Al3InN6Sc2 (P-3m1, no. 164) ((0001)-plane biaxial strain: -0.8%) was studied in hybrid DFT (HSE06), where its theoretical smallest valence-to-conduction band gap at the same k-point equals 3.182 eV, its strain-induced change in total energy equals 2.530 meV/atom and its mean in-plane stress σ_∥ (positive = tensile) equals -4.819 GPa.
Nb2Pd (I4/mcm, no. 140) (under biaxial strain of -2.4% in the (001) plane, other dimensions fixed) was studied in LDA (VWN), where its N(E) within ~0.2 eV of E_F equals 1.114 states/eV per atom.
Within hybrid DFT (HSE06), Se2Te2TiZr (P3m1, no. 156) is found to have a N(E) within ~0.2 eV of E_F of 0.179 states/eV per atom.
Ag2AsNi2P (P4mm, no. 99) was studied in MS-PBEl, where its N(E) within ~0.2 eV of E_F equals 0.690 states/eV per atom.
Within DFT-PBEsol, t-zirconia (+4.5% [100]/[001] shear strain) is found to have a min. optical phonon freq. at Γ (imag. as negative) of 124.2 cm⁻¹, a mean κ_lat (T = 300 K) of 5.434 W m⁻¹ K⁻¹, an in-plane (⊥ c) lattice thermal conductivity at 300 K of 5.942 W m⁻¹ K⁻¹, a c-axis lattice thermal conductivity at 300 K of 4.419 W m⁻¹ K⁻¹ and an average lattice thermal conductivity of the isotopically pure crystal at 300 K of 5.453 W m⁻¹ K⁻¹. Measurements on unstrained ZrO2 (P42/nmc) find a thermal conductivity of 2.3 W/(m K) (TZP ceramic). Measurements on unstrained ZrO2 (tetragonal (Y-TZP), P42/nmc) find a thermal conductivity of 3 W/(m K) (ceramic, yttria-stabilised).
Within DFT (r2SCAN), AuNb6Ta (Pm-3, no. 200) (remark: doubtful) is found to have a room-temperature resistivity of 136.9 μΩ cm.
Within DFT (r2SCAN), Mg3Sn2Te5 (C2/m, no. 12) is found to have an average Mg-site bond length (6 nearest neighbors) of 3.036 Å.
Ag2Cu2LaMg (P-3m1, no. 164) (lattice parameters set to MgLaAg2Zn2 values) was studied in AM05, where its theoretical bandgap equals 0.00 eV.
Ge3SeSn2Te4 (R3m, no. 160) ((11-20)-plane biaxial strain: -2.4%) was studied in rVV10 (remark: without LO-TO splitting), where its top zone-centre optical mode equals 164 cm⁻¹.
Within non-SCC DFTB (tight binding), c-boron nitride (uniaxial [001] strain of +1.2%) is found to have a theoretical smallest valence-to-conduction band gap at the same k-point of 8.777 eV. When BN (hexagonal (h-BN), P63/mmc) is measured, the smallest direct gap is 6.45 eV (film, doped, 300 K, photocurrent excitation spectroscopy).
ordered InAs0.5Sb0.5 (R3m, no. 160) was studied in vdW-DF3-opt2 (remark: doubtful: it includes the strain energy of another functional's geometry), where its E_form equals -0.11 eV per atom.
Within DFT-PBEsol, Ru2SiTa (P4/mmm, no. 123) is found to have a second-order elastic constant C13 of 220.3 GPa, a second-order elastic constant C33 of 397.6 GPa, a second-order elastic constant C44 of 116.6 GPa, a Voigt-Reuss-Hill Poisson ratio ν_VRH of 0.323, a longitudinal sound velocity v_l (polycrystalline) of 5.898 km/s and a v_t (polycrystal) of 3.015 km/s.